compound	symmetry	case	measured	functional	remark	highest Γ-point phonon frequency [1/cm]
Ir4P4Te3S	R3, rhombohedral	+1.5% biaxial strain parallel to (0001)	-	MACE-MPA-0 (machine-learned potential)	without LO-TO splitting	356
Ag3Na3Sb2	R-3m, rhombohedral	-1% [0001] uniaxial strain	-	DFT-r2SCAN	without LO-TO splitting	220
AlCd2CuS4	I-4, tetragonal	constrained to the CuHg2AlS4 lattice	-	DFT-HSE06	without LO-TO splitting	432
AuLaS2	Pmma, orthorhombic	-	-	HISS	without LO-TO splitting	355
2H β-GaSe	-	-	highest zone-centre phonon = 306.4 cm⁻¹ (hexagonal layered (beta), single crystal, Raman scattering)	HSE06+D3	without LO-TO splitting	311
hexagonal BN	-	under uniaxial strain of +1% in the [11-20] direction, other dimensions fixed	unstrained BN (hexagonal layered (h-BN), P63/mmc): highest zone-centre phonon = 1365 cm⁻¹ (powder, Raman spectroscopy)	r2SCAN+rVV10	without LO-TO splitting	1342
CaAg2GeCl6	R3, rhombohedral	-	-	DFT-r2SCAN	without LO-TO splitting	240
In2Ga3As4Sb	R3m	+1% biaxial strain in the (0001) plane	-	PET-OMAD-S (machine-learned potential)	without LO-TO splitting	247
AlGaMn4	Cmmm, orthorhombic	-1.2% biaxial strain parallel to (001)	-	DFT-PBEsol	without LO-TO splitting	382
Mn2EuSb2	P3m1, trigonal	-	-	DFT-PBEsol	without LO-TO splitting	231
GaScSr	P4/nmm, tetragonal	-	-	DFT-PBEsol	without LO-TO splitting	208
Pd4S	P-421c	-	-	DFT-HSE06	without LO-TO splitting	344